Relaxed structures from a DFT study of As on Se's site in Sb2Se3 (Pnma)

They can include metastable forms and reference structures, such as a clean host or a free molecule. Learned potentials proposed many of the starting structures, and made any amorphous part.

A periodic cell (AsSb24Se35, charge +5), relaxed in r2SCAN+rVV10 with forces of up to 0.21 eV/Å left:
60
Lattice="0 0 -11.609 0 -11.9659 0 -12.0115 0 0" pbc="T T T"
Sb -4.252 -8.999 -11.225
Sb -4.295 -1.087 -11.235
Se -10.577 -8.93 -11.049
Sb -4.235 -5.035 -11.029
Se -10.545 -0.986 -11.027
Se -10.553 -4.926 -10.916
Se -6.673 -9.034 -10.169
Se -6.8 -5.078 -10.242
Se -6.707 -1.06 -10.164
Sb -11.793 -10.932 -9.732
Sb -11.844 -6.929 -9.706
Sb -11.84 -2.949 -9.715
Se -3.464 -11.035 -9.435
Se -3.59 -7.012 -9.356
Se -3.607 -3.063 -9.354
Se -9.532 -10.92 -8.217
Se -9.631 -6.973 -8.136
Se -9.64 -2.876 -8.079
Sb -5.624 -10.981 -7.983
Sb -5.799 -7.011 -7.586
Sb -5.807 -3.004 -7.58
Se -0.795 -9.03 -7.282
Se -0.739 -4.918 -7.313
Se -0.841 -0.76 -7.199
Sb -10.314 -8.902 -6.523
Sb -10.324 -0.952 -6.486
Se -4.542 -9.011 -6.438
Se -4.514 -4.999 -6.391
Se -4.572 -0.988 -6.419
Sb -10.433 -4.92 -6.14
Sb -1.827 -6.919 -5.403
Sb -1.809 -2.871 -5.392
Se -7.493 -11.11 -5.227
Se -7.557 -7.081 -5.211
Se -7.568 -3.083 -5.185
Sb -0.965 -10.858 -5.016
Se -11.415 -2.949 -4.353
Se -11.447 -6.923 -4.341
Sb -6.257 -8.977 -3.816
Sb -6.392 -5.073 -3.831
Sb -6.268 -1.195 -3.761
As -9.357 -11.046 -3.693
Se -2.454 -9.106 -3.738
Se -2.379 -0.735 -3.684
Se -2.58 -4.933 -3.573
Se -8.636 -9.096 -2.424
Se -8.612 -1.016 -2.365
Se -8.604 -5.079 -2.265
Sb -0.341 -4.957 -2.235
Sb -0.271 -8.972 -1.826
Sb -0.274 -0.92 -1.826
Se -5.394 -7.095 -1.649
Se -5.443 -3.055 -1.605
Se -5.389 -11.034 -1.525
Se -1.556 -6.999 -0.736
Se -1.559 -2.88 -0.731
Se -1.593 -10.91 -0.587
Sb -7.681 -6.964 -0.431
Sb -7.745 -3.218 -0.416
Sb -7.655 -11.047 -0.252

A periodic cell (AsSb24Se35, charge +5), relaxed in r2SCAN+rVV10:
60
Lattice="0 0 -11.609 0 -11.9659 0 -12.0115 0 0" pbc="T T T"
Sb -4.247 -9.013 -11.193
Sb -4.295 -1.095 -11.21
Se -10.572 -8.967 -11.03
Sb -4.211 -5.048 -10.97
Se -10.558 -1.026 -11.038
Se -10.554 -4.976 -10.894
Se -6.796 -5.082 -10.224
Se -6.669 -9.026 -10.139
Se -6.699 -1.062 -10.128
Sb -11.802 -10.983 -9.762
Sb -11.85 -6.963 -9.704
Sb -11.795 -3.018 -9.595
Se -3.456 -11.024 -9.41
Se -3.604 -7.021 -9.3
Se -3.605 -3.065 -9.326
Se -9.532 -10.973 -8.22
Se -9.649 -7.064 -8.086
Se -9.586 -2.912 -8.084
Sb -5.613 -10.978 -7.944
Sb -5.818 -7.002 -7.523
Sb -5.821 -2.996 -7.532
Se -0.71 -4.926 -7.331
Se -0.839 -9.11 -7.243
Se -0.786 -0.841 -7.203
Sb -10.335 -9.01 -6.51
Sb -10.274 -1.001 -6.467
Se -4.552 -9.007 -6.397
Se -4.513 -4.989 -6.369
Se -4.562 -0.991 -6.395
Sb -10.435 -5.021 -6.1
Sb -1.774 -2.838 -5.42
Sb -1.85 -6.921 -5.349
Se -7.501 -11.112 -5.207
Se -7.575 -7.062 -5.163
Se -7.559 -3.071 -5.162
Sb -0.927 -10.841 -4.991
Se -11.439 -6.949 -4.353
Se -11.401 -2.983 -4.338
Sb -6.295 -8.968 -3.753
Sb -6.381 -5.074 -3.796
As -9.357 -11.065 -3.681
Se -2.444 -9.072 -3.699
Sb -6.268 -1.19 -3.73
Se -2.364 -0.707 -3.72
Se -2.597 -4.963 -3.566
Se -8.675 -9.105 -2.398
Se -8.597 -1.018 -2.338
Se -8.595 -5.062 -2.241
Sb -0.369 -4.926 -2.219
Sb -0.273 -8.952 -1.807
Sb -0.23 -0.934 -1.801
Se -5.417 -7.098 -1.657
Se -5.45 -3.041 -1.579
Se -5.395 -11.022 -1.493
Se -1.59 -2.875 -0.783
Se -1.537 -6.995 -0.666
Se -1.584 -10.919 -0.598
Sb -7.689 -6.953 -0.411
Sb -7.748 -3.204 -0.389
Sb -7.658 -11.048 -0.204

A periodic cell (AsSb48Se71, charge +5), relaxed in r2SCAN+rVV10:
120
Lattice="0 11.9659 11.609 0 11.9659 -11.609 -12.0115 0 11.609" pbc="T T T"
Se -0.736 11.182 -7.131
Se -0.738 14.789 -7.143
Sb -1.714 9.097 -5.328
Sb -0.844 12.995 -4.925
Sb -6.295 10.979 -3.853
Se -2.376 11.208 -3.636
Se -2.38 14.77 -3.637
Se -2.522 7.043 -3.53
Se -8.499 11.029 -2.315
Sb -0.314 7.055 -2.086
Sb -0.314 18.906 -2.084
Sb -0.346 3.018 -2.045
Sb -0.253 11.05 -1.733
Sb -0.249 14.92 -1.72
Se -5.339 9.014 -1.487
Se -5.346 16.888 -1.487
Se -5.311 12.954 -1.437
Se -1.545 9.072 -0.683
Se -1.552 16.902 -0.683
Se -1.485 5.048 -0.632
Sb -7.774 9.065 -0.565
Se -1.496 20.921 -0.642
Se -1.585 12.991 -0.497
Sb -7.709 12.939 -0.412
Sb -4.271 10.947 0.423
Sb -4.276 14.974 0.429
Se -10.464 10.999 0.536
Sb -4.195 7.005 0.57
Sb -4.203 18.903 0.574
Se -6.685 6.977 1.437
Se -6.625 10.965 1.545
Se -6.632 14.937 1.548
Sb -11.717 12.99 1.771
Se -3.497 4.96 2.271
Se -3.513 8.915 2.305
Se -3.431 12.957 2.266
Se -3.529 16.989 2.316
Se -3.51 20.94 2.275
Se -9.478 12.982 3.392
Se -9.54 9.079 3.534
Se -9.541 16.888 3.535
Sb -5.658 12.967 3.574
Sb -5.658 4.953 3.955
Sb -5.697 8.956 4.003
Sb -5.715 16.969 4.004
Sb -5.673 20.966 3.96
Se -0.654 6.946 4.332
Se -0.65 10.978 4.313
Se -0.658 14.997 4.307
Se -0.656 19.032 4.334
Sb -10.211 11.002 5.143
Sb -10.218 14.97 5.148
Se -4.401 2.971 5.185
Se -4.436 6.928 5.244
Se -4.533 10.964 5.202
Se -4.543 14.957 5.198
Se -4.439 18.987 5.239
Se -4.406 22.947 5.18
Sb -10.328 7.047 5.462
Sb -10.322 18.917 5.452
Sb -1.766 8.947 6.221
Sb -1.781 17.041 6.24
Sb -1.719 4.919 6.281
Sb -1.773 12.989 6.273
Se -7.501 0.977 6.377
Se -7.516 4.906 6.411
Se -7.519 20.983 6.415
Se -7.477 8.882 6.485
Se -7.44 12.929 6.458
Se -7.482 17 6.49
Se -11.395 5.057 7.299
Se -11.337 9.051 7.322
Se -11.335 16.917 7.31
Sb -6.297 2.936 7.757
Sb -6.313 6.865 7.802
Sb -6.308 19.011 7.807
Sb -6.219 10.79 7.922
Sb -6.222 15.083 7.916
Se -2.544 10.961 8.047
As -9.282 12.94 7.998
Se -2.51 6.963 8.066
Se -2.545 15.015 8.052
Se -8.502 2.901 9.293
Se -8.556 10.994 9.299
Se -8.566 14.892 9.282
Se -8.529 6.881 9.355
Se -8.522 19.018 9.355
Sb -0.351 10.966 9.562
Se -5.41 8.959 10.026
Se -5.408 16.931 10
Se -5.357 12.948 10.125
Se -1.517 12.986 10.945
Sb -7.78 4.859 11.042
Sb -7.666 8.712 11.294
Sb -7.651 17.176 11.293
Sb -7.604 12.947 11.435
Se -10.462 3.003 12.147
Sb -4.205 10.97 12.072
Sb -4.197 14.929 12.074
Se -10.47 6.971 12.291
Se -10.523 10.98 12.279
Se -10.522 15.007 12.285
Se -10.472 19.004 12.292
Se -6.69 6.949 13.051
Se -6.642 10.936 13.078
Se -6.639 14.966 13.073
Sb -11.764 4.981 13.4
Sb -11.755 20.995 13.41
Sb -11.678 8.974 13.71
Sb -11.7 12.998 13.681
Sb -11.69 17.018 13.712
Se -3.472 12.954 13.842
Se -9.495 8.983 15.194
Se -9.482 12.987 15.165
Se -9.505 16.994 15.196
Sb -5.654 12.964 15.508
Sb -10.267 10.981 16.958
Sb -10.277 14.989 16.952
Se -11.386 8.953 18.906
Se -11.405 12.991 18.921

A periodic cell (AsSb24Se35, charge +5), relaxed in r2SCAN+rVV10:
60
Lattice="0 0 -11.609 0 -11.9659 0 -12.0115 0 0" pbc="T T T"
Sb -4.296 -1.1 -11.259
Sb -4.317 -8.859 -11.223
Sb -4.156 -4.979 -11.062
Se -10.52 -8.987 -10.954
Se -10.34 -5.011 -10.891
Se -10.491 -1.085 -10.946
Se -6.629 -8.96 -10.034
Se -6.599 -1.01 -10.048
Se -6.509 -4.966 -9.913
Sb -11.769 -11.002 -9.673
Sb -11.728 -6.936 -9.708
Sb -11.724 -3.097 -9.693
Se -3.452 -10.954 -9.272
Se -3.357 -7.015 -9.342
Se -3.34 -2.953 -9.349
Se -9.494 -10.995 -8.17
Se -9.58 -7.067 -7.995
Se -9.584 -2.96 -7.974
Sb -5.564 -6.932 -7.888
Sb -5.541 -2.993 -7.881
Sb -5.807 -10.95 -7.825
Se -0.71 -8.921 -7.453
Se -0.72 -1.07 -7.374
Se -0.693 -4.994 -7.123
Sb -2.446 -10.955 -6.8
Sb -10.283 -9.046 -6.42
Se -4.444 -4.966 -6.422
Sb -10.259 -0.975 -6.399
Se -4.504 -9.058 -6.333
Se -4.475 -0.858 -6.334
Sb -10.314 -5.022 -6.02
Sb -1.756 -6.952 -5.295
Sb -1.717 -3.039 -5.319
Se -7.53 -7.055 -5.191
Se -7.522 -3.023 -5.207
Se -7.609 -11.027 -5.136
As -1.296 -10.936 -4.362
Se -11.374 -7.036 -4.256
Se -11.346 -2.995 -4.252
Sb -6.308 -5.031 -4
Sb -6.392 -9.051 -3.792
Sb -6.382 -1.029 -3.793
Se -2.479 -5.011 -3.492
Se -2.499 -9.117 -3.447
Se -2.43 -0.821 -3.448
Se -8.563 -8.973 -2.197
Se -8.435 -4.998 -2.243
Se -8.535 -1.034 -2.198
Sb -0.19 -4.986 -2.147
Sb -0.193 -9.02 -1.707
Sb -0.156 -0.963 -1.695
Se -5.369 -10.972 -1.488
Se -5.281 -6.982 -1.4
Se -5.266 -3.001 -1.423
Se -1.455 -2.968 -0.678
Se -1.45 -6.998 -0.637
Sb -7.743 -7.01 -0.492
Sb -7.712 -3.006 -0.473
Sb -7.716 -10.993 -0.4
Se -1.516 -10.97 -0.436

A periodic cell (AsSb48Se71, charge +5), relaxed in r2SCAN+rVV10:
120
Lattice="0 11.9659 11.609 0 11.9659 -11.609 -12.0115 0 11.609" pbc="T T T"
Se -0.768 10.925 -7.505
Se -0.761 15.004 -7.517
Sb -2.451 12.969 -6.863
Sb -1.752 8.996 -5.335
As -1.321 12.984 -4.389
Sb -6.345 10.974 -3.795
Se -2.521 7.026 -3.559
Se -2.487 11.151 -3.478
Se -2.508 14.805 -3.496
Se -8.533 10.961 -2.265
Sb -0.327 2.992 -2.096
Sb -0.288 7.051 -2.085
Sb -0.286 18.868 -2.077
Sb -0.152 11.023 -1.575
Se -5.332 8.966 -1.484
Se -5.392 12.978 -1.509
Sb -0.134 14.906 -1.547
Se -5.339 16.983 -1.494
Se -1.5 5.046 -0.712
Se -1.524 9.023 -0.652
Se -1.501 20.88 -0.71
Se -1.515 16.909 -0.635
Sb -7.751 9.004 -0.545
Sb -7.723 12.97 -0.378
Se -1.55 12.971 -0.423
Sb -4.213 7.084 0.504
Se -10.482 10.947 0.514
Sb -4.282 10.997 0.466
Sb -4.289 14.954 0.468
Sb -4.211 18.868 0.507
Se -6.681 10.979 1.479
Se -6.687 14.97 1.479
Se -6.578 6.968 1.609
Se -6.578 18.983 1.605
Sb -11.791 12.965 1.657
Se -3.394 5.01 2.209
Se -3.4 20.935 2.206
Se -3.466 9.058 2.289
Se -3.518 12.976 2.297
Se -3.469 16.891 2.295
Se -9.519 12.966 3.301
Se -9.595 9.094 3.547
Se -9.598 16.847 3.536
Sb -5.622 5.087 3.606
Sb -5.627 20.878 3.605
Sb -5.677 9.036 3.842
Sb -5.698 12.987 3.829
Sb -5.677 16.934 3.842
Se -0.615 10.946 4.287
Se -0.606 14.987 4.292
Se -0.689 6.916 4.372
Se -0.687 19.02 4.379
Se -4.491 7.033 5.142
Sb -10.326 11.085 5.087
Sb -10.32 14.855 5.078
Se -4.491 18.937 5.145
Se -4.509 2.91 5.199
Se -4.501 11.03 5.221
Se -4.501 14.94 5.222
Se -4.504 23.03 5.188
Sb -10.321 7.119 5.473
Sb -10.325 18.813 5.464
Sb -1.773 8.926 6.222
Sb -1.767 17.002 6.226
Sb -1.751 4.967 6.26
Sb -1.767 12.966 6.296
Se -7.507 4.982 6.398
Se -7.574 8.993 6.383
Se -7.581 16.94 6.387
Se -7.522 20.956 6.403
Se -7.545 1 6.455
Se -7.639 12.965 6.453
Se -11.388 5.03 7.298
Se -11.379 9.086 7.288
Se -11.382 16.849 7.277
Sb -6.331 6.98 7.646
Sb -6.34 18.949 7.649
Sb -6.353 10.986 7.696
Sb -6.362 14.939 7.703
Sb -6.344 2.988 7.819
Se -2.514 6.932 8.049
Se -2.547 10.96 8.046
Se -2.547 14.971 8.048
Se -8.538 3.02 9.343
Se -8.483 7.035 9.311
Se -8.483 18.915 9.318
Se -8.525 10.958 9.363
Se -8.528 14.983 9.367
Sb -0.324 10.946 9.509
Se -5.303 8.976 10.146
Se -5.353 12.975 10.078
Se -5.309 16.975 10.153
Se -1.518 12.959 10.912
Sb -7.753 4.974 11.057
Sb -7.749 8.978 11.111
Sb -7.737 12.961 11.103
Sb -7.751 16.958 11.121
Sb -4.306 10.85 11.904
Sb -4.306 15.106 11.915
Se -10.486 3.011 12.124
Se -10.416 6.969 12.237
Se -10.501 10.94 12.323
Se -10.498 14.997 12.332
Se -10.401 18.966 12.254
Se -6.604 10.967 13.111
Se -6.606 14.982 13.119
Sb -11.783 5.003 13.32
Sb -11.77 20.933 13.334
Sb -11.647 8.902 13.69
Sb -11.65 17.04 13.697
Sb -11.714 12.965 13.82
Se -3.486 12.977 13.885
Se -9.484 8.909 15.204
Se -9.461 12.963 15.198
Se -9.484 17.023 15.212
Sb -5.814 12.979 15.385
Sb -10.247 10.908 16.973
Sb -10.239 15.021 16.977
Se -11.395 8.935 18.905
Se -11.381 12.964 18.93

A periodic cell (AsSb48Se71, charge +4, atomic moments summing to 0.5 μB), relaxed in r2SCAN+rVV10:
120
Lattice="0 11.9659 11.609 0 11.9659 -11.609 -12.0115 0 11.609" pbc="T T T"
Se -0.705 11.015 -7.318
Se -0.685 14.9 -7.326
Sb -1.722 9.005 -5.345
Sb -1.253 12.953 -5.044
Sb -6.303 10.96 -3.831
Se -2.487 14.856 -3.559
Se -2.516 7.023 -3.52
Se -2.487 11.061 -3.548
Se -8.51 11.006 -2.286
Sb -0.372 2.994 -1.971
Sb -0.327 7.013 -2.022
Sb -0.33 18.892 -2.031
Sb -0.376 14.901 -1.855
Sb -0.371 11.008 -1.849
Se -5.352 8.988 -1.474
Se -5.355 16.862 -1.45
Se -5.336 12.931 -1.407
Se -1.503 5.036 -0.591
Se -1.512 9.019 -0.598
Se -1.517 16.9 -0.611
Se -1.514 20.879 -0.605
Sb -7.783 9.045 -0.528
Se -1.6 12.96 -0.506
Sb -7.741 12.915 -0.385
Sb -4.273 10.927 0.426
Sb -4.277 14.943 0.439
Sb -4.206 6.985 0.558
Se -10.497 10.95 0.582
Sb -4.212 18.879 0.559
Se -6.695 6.952 1.439
Se -6.63 10.937 1.55
Se -6.634 14.909 1.567
Sb -11.708 12.963 1.904
Se -3.507 4.946 2.278
Se -3.524 8.885 2.307
Se -3.43 12.918 2.277
Se -3.531 16.975 2.313
Se -3.515 20.913 2.282
Se -9.465 12.951 3.411
Se -9.492 9.008 3.562
Sb -5.65 12.938 3.592
Se -9.48 16.907 3.566
Sb -5.65 4.928 3.961
Sb -5.693 8.931 4.002
Sb -5.701 16.94 3.996
Sb -5.661 20.95 3.957
Se -0.644 6.947 4.351
Se -0.668 10.964 4.356
Se -0.671 14.959 4.356
Se -0.655 18.974 4.363
Sb -10.282 10.954 5.144
Se -4.399 2.946 5.195
Se -4.543 10.934 5.217
Se -4.542 14.928 5.202
Sb -10.272 14.97 5.158
Se -4.436 18.963 5.243
Se -4.41 22.939 5.188
Se -4.432 6.909 5.253
Sb -10.323 6.986 5.48
Sb -10.316 18.949 5.476
Sb -1.715 4.948 6.258
Sb -1.769 8.961 6.26
Sb -1.769 12.971 6.289
Sb -1.767 16.975 6.271
Se -7.516 0.959 6.407
Se -7.523 4.888 6.444
Se -7.519 20.968 6.433
Se -7.482 8.847 6.503
Se -7.466 12.897 6.451
Se -7.479 16.984 6.494
Se -11.388 5.014 7.339
Se -11.359 9.037 7.323
Se -11.35 16.881 7.313
Sb -6.307 2.912 7.778
Sb -6.309 6.844 7.827
Sb -6.301 18.996 7.813
Sb -6.247 10.771 7.923
Sb -6.253 15.059 7.926
As -9.323 12.911 7.982
Se -2.512 6.929 8.072
Se -2.555 10.932 8.078
Se -2.557 14.987 8.086
Se -8.511 2.883 9.328
Se -8.584 10.98 9.293
Se -8.596 14.86 9.277
Se -8.521 6.852 9.382
Se -8.52 19.008 9.357
Sb -0.375 10.947 9.636
Se -5.427 16.901 10.005
Se -5.428 8.956 10.051
Se -5.376 12.926 10.154
Se -1.55 12.957 10.987
Sb -7.791 4.825 11.092
Sb -7.695 8.681 11.316
Sb -7.684 17.172 11.289
Sb -7.629 12.93 11.449
Sb -4.217 10.95 12.081
Sb -4.208 14.902 12.076
Se -10.496 2.993 12.198
Se -10.43 6.988 12.299
Se -10.499 10.975 12.266
Se -10.495 14.953 12.263
Se -10.445 18.934 12.284
Se -6.695 6.936 13.071
Se -6.649 10.927 13.096
Se -6.65 14.939 13.075
Sb -11.693 4.984 13.538
Sb -11.707 20.941 13.514
Sb -11.668 12.97 13.642
Sb -11.639 8.983 13.668
Sb -11.641 16.95 13.66
Se -3.486 12.939 13.857
Se -9.493 8.978 15.235
Se -9.496 12.963 15.198
Se -9.498 16.949 15.232
Sb -5.661 12.945 15.508
Sb -10.29 10.978 17.004
Sb -10.288 14.95 16.993
Se -11.386 8.946 18.935
Se -11.415 12.961 18.962

A periodic cell (AsSb24Se35, charge +5), relaxed in HSE06:
60
Lattice="0 0 -11.609 0 -11.9659 0 -12.0115 0 0" pbc="T T T"
Sb -4.268 -8.957 -11.253
Sb -4.292 -1.016 -11.263
Se -10.56 -8.981 -10.993
Sb -4.222 -4.978 -11.043
Se -10.533 -1.012 -10.995
Se -10.492 -4.989 -10.818
Se -6.767 -5.023 -10.26
Se -6.656 -8.967 -10.179
Se -6.665 -1.006 -10.172
Sb -11.733 -10.977 -9.675
Sb -11.729 -6.978 -9.57
Sb -11.728 -2.995 -9.586
Se -3.503 -10.968 -9.467
Se -3.61 -6.951 -9.383
Se -3.629 -3.017 -9.382
Se -9.539 -10.974 -8.145
Sb -5.657 -10.931 -8.032
Se -9.577 -7.099 -7.999
Se -9.587 -2.882 -8.004
Sb -5.741 -6.921 -7.626
Sb -5.767 -2.995 -7.614
Se -0.651 -4.974 -7.3
Se -0.736 -9.06 -7.232
Se -0.743 -0.868 -7.209
Se -4.579 -8.974 -6.485
Se -4.617 -0.929 -6.474
Sb -10.315 -9.011 -6.42
Se -4.477 -4.946 -6.41
Sb -10.317 -0.985 -6.397
Sb -10.431 -4.985 -6.032
Sb -2.249 -10.93 -5.574
Sb -1.774 -6.967 -5.361
Sb -1.783 -2.923 -5.365
Se -7.483 -11.052 -5.188
Se -7.514 -7.01 -5.171
Se -7.519 -3.032 -5.163
Se -11.413 -6.952 -4.328
Se -11.411 -2.997 -4.349
Sb -6.379 -5.022 -3.829
As -9.342 -10.991 -3.696
Se -2.341 -9.076 -3.666
Sb -6.283 -8.897 -3.743
Sb -6.278 -1.155 -3.733
Se -2.327 -0.839 -3.661
Se -2.532 -4.964 -3.568
Se -8.614 -9.066 -2.406
Se -8.585 -0.934 -2.372
Se -8.559 -5.012 -2.25
Sb -0.364 -4.97 -2.145
Sb -0.239 -8.993 -1.78
Sb -0.245 -0.928 -1.771
Se -5.456 -7.061 -1.634
Se -5.469 -2.966 -1.585
Se -5.392 -10.976 -1.482
Se -1.504 -7.014 -0.698
Se -1.523 -2.901 -0.719
Se -1.576 -10.931 -0.591
Sb -7.709 -6.877 -0.403
Sb -7.739 -3.177 -0.403
Sb -7.641 -10.991 -0.213

A periodic cell (AsSb24Se35, charge +4, net moment 1 μB), relaxed in HSE06:
60
Lattice="0 0 -11.609 0 -11.9659 0 -12.0115 0 0" pbc="T T T"
Sb -4.304 -1.013 -11.264
Sb -4.274 -8.966 -11.248
Sb -4.228 -4.983 -11.053
Se -10.581 -8.986 -11.009
Se -10.548 -1.008 -11.012
Se -10.42 -4.988 -10.864
Se -6.777 -5.026 -10.27
Se -6.663 -8.973 -10.182
Se -6.68 -1.012 -10.18
Sb -11.741 -10.976 -9.675
Sb -11.688 -6.996 -9.573
Sb -11.671 -2.999 -9.602
Se -3.494 -10.973 -9.48
Se -3.615 -6.955 -9.392
Se -3.635 -3.022 -9.394
Se -9.54 -10.978 -8.178
Sb -5.599 -10.935 -7.975
Se -9.54 -7.065 -7.993
Se -9.538 -2.922 -7.999
Sb -5.736 -6.942 -7.603
Sb -5.761 -2.981 -7.594
Se -0.727 -8.962 -7.376
Se -0.653 -4.968 -7.267
Se -0.731 -0.956 -7.32
Sb -10.365 -9.006 -6.471
Se -4.513 -8.972 -6.481
Se -4.549 -0.94 -6.469
Se -4.46 -4.951 -6.418
Sb -10.346 -0.994 -6.449
Sb -10.42 -4.983 -6.031
Sb -1.771 -6.936 -5.359
Sb -1.759 -2.919 -5.391
Sb -1.963 -10.913 -5.305
Se -7.493 -11.056 -5.209
Se -7.497 -7.01 -5.171
Se -7.502 -3.038 -5.158
Se -11.415 -6.977 -4.325
Se -11.405 -2.971 -4.342
Sb -6.359 -5.025 -3.816
As -9.351 -10.995 -3.715
Sb -6.285 -8.908 -3.743
Sb -6.277 -1.15 -3.724
Se -2.506 -8.946 -3.551
Se -2.503 -4.956 -3.577
Se -2.461 -0.945 -3.566
Se -8.626 -9.07 -2.422
Se -8.592 -0.935 -2.38
Se -8.553 -5.02 -2.271
Sb -0.351 -4.96 -2.103
Sb -0.374 -8.954 -1.859
Sb -0.351 -0.939 -1.839
Se -5.472 -7.075 -1.64
Se -5.495 -2.962 -1.591
Se -5.414 -10.98 -1.477
Se -1.514 -2.939 -0.67
Se -1.618 -10.925 -0.599
Se -1.497 -6.948 -0.643
Sb -7.728 -6.88 -0.398
Sb -7.776 -3.19 -0.399
Sb -7.664 -10.997 -0.202

A periodic cell (AsSb24Se35, charge +3), relaxed in HSE06 with forces of up to 0.12 eV/Å left:
60
Lattice="0 0 -11.609 0 -11.9659 0 -12.0115 0 0" pbc="T T T"
Sb -4.306 -1.055 -11.251
Sb -4.274 -9.043 -11.244
Sb -4.196 -5.053 -11.077
Se -10.572 -8.942 -11.028
Se -10.529 -0.976 -11.03
Se -10.423 -4.927 -10.913
Se -6.759 -5.061 -10.259
Se -6.656 -9.02 -10.169
Se -6.68 -1.058 -10.166
Sb -11.703 -10.929 -9.68
Sb -11.658 -2.936 -9.655
Sb -11.67 -6.973 -9.615
Se -3.475 -11.023 -9.463
Se -3.622 -7.013 -9.386
Se -3.639 -3.064 -9.395
Se -9.544 -10.938 -8.16
Se -9.527 -6.988 -7.991
Se -9.538 -2.917 -7.991
Sb -5.575 -10.975 -7.939
Sb -5.734 -6.995 -7.607
Sb -5.748 -3.02 -7.617
Se -0.72 -8.912 -7.42
Se -0.673 -4.919 -7.255
Se -0.74 -0.886 -7.312
Se -4.49 -9.004 -6.468
Se -4.541 -0.997 -6.457
Sb -10.396 -8.944 -6.441
Se -4.469 -4.996 -6.412
Sb -10.371 -0.97 -6.419
Sb -10.398 -4.941 -6.095
Sb -1.775 -6.841 -5.383
Sb -1.748 -2.861 -5.413
Se -7.49 -11.079 -5.192
Se -7.503 -7.049 -5.17
Se -7.506 -3.091 -5.15
Sb -1.531 -10.83 -5.141
Se -11.403 -2.903 -4.367
Se -11.432 -6.963 -4.343
Sb -6.306 -8.953 -3.752
Sb -6.367 -5.07 -3.795
As -9.361 -11.032 -3.704
Sb -6.303 -1.204 -3.717
Se -2.621 -8.885 -3.579
Se -2.489 -4.904 -3.587
Se -2.519 -0.883 -3.6
Se -8.622 -9.111 -2.393
Se -8.6 -0.967 -2.353
Se -8.547 -5.067 -2.253
Sb -0.528 -8.943 -2.032
Sb -0.378 -4.924 -2.013
Sb -0.469 -0.891 -1.959
Se -5.463 -7.11 -1.607
Se -5.492 -3.002 -1.582
Se -5.434 -11.02 -1.468
Se -1.648 -10.895 -0.628
Se -1.498 -6.862 -0.593
Se -1.531 -2.933 -0.628
Sb -7.721 -6.932 -0.376
Sb -7.777 -3.231 -0.382
Sb -7.683 -11.04 -0.192

A periodic cell (AsSb24Se35, charge +2, net moment 1 μB), relaxed in HSE06 with forces of up to 0.11 eV/Å left:
60
Lattice="0 0 -11.609 0 -11.9659 0 -12.0115 0 0" pbc="T T T"
Sb -4.322 -1.075 -11.266
Sb -4.299 -9.039 -11.195
Sb -4.226 -5.063 -11.077
Se -10.554 -8.939 -11.003
Se -10.515 -0.965 -11.007
Se -10.43 -4.932 -10.909
Se -6.719 -5.077 -10.219
Se -6.681 -1.043 -10.169
Se -6.656 -9.027 -10.131
Sb -11.664 -2.936 -9.659
Sb -11.68 -10.918 -9.649
Sb -11.668 -6.958 -9.619
Se -3.484 -11.029 -9.457
Se -3.536 -7.035 -9.362
Se -3.629 -3.086 -9.401
Se -9.529 -10.928 -8.12
Se -9.509 -6.888 -8.051
Se -9.536 -2.906 -7.991
Sb -5.581 -10.969 -7.931
Sb -5.67 -7.021 -7.7
Sb -5.73 -3.019 -7.62
Se -0.661 -8.941 -7.326
Se -0.665 -4.923 -7.256
Se -0.757 -0.903 -7.312
Se -4.492 -9.02 -6.453
Se -4.522 -1.007 -6.472
Sb -10.304 -8.86 -6.402
Se -4.473 -5.004 -6.417
Sb -10.391 -0.963 -6.417
Sb -10.371 -4.921 -6.126
Sb -1.747 -6.894 -5.383
Sb -1.761 -2.903 -5.402
Se -7.532 -11.128 -5.172
Se -7.533 -7.05 -5.184
Sb -1.527 -10.884 -5.107
Se -7.519 -3.088 -5.139
Se -11.391 -6.976 -4.358
Se -11.414 -2.902 -4.353
As -9.593 -10.751 -3.985
Sb -6.36 -8.963 -3.767
Sb -6.386 -5.085 -3.806
Sb -6.356 -1.196 -3.652
Se -2.579 -8.902 -3.568
Se -2.477 -4.935 -3.577
Se -2.571 -0.93 -3.579
Se -8.688 -9.133 -2.434
Se -8.548 -5.03 -2.244
Se -8.562 -1.075 -2.22
Sb -0.494 -8.96 -2.002
Sb -0.36 -4.925 -2.005
Sb -0.485 -0.874 -2.018
Se -5.495 -7.136 -1.622
Se -5.431 -11.029 -1.482
Se -5.433 -3.055 -1.533
Se -1.641 -10.902 -0.624
Se -1.482 -6.88 -0.6
Se -1.501 -2.938 -0.63
Sb -7.816 -3.069 -0.488
Sb -7.727 -11.11 -0.294
Sb -7.705 -6.859 -0.324
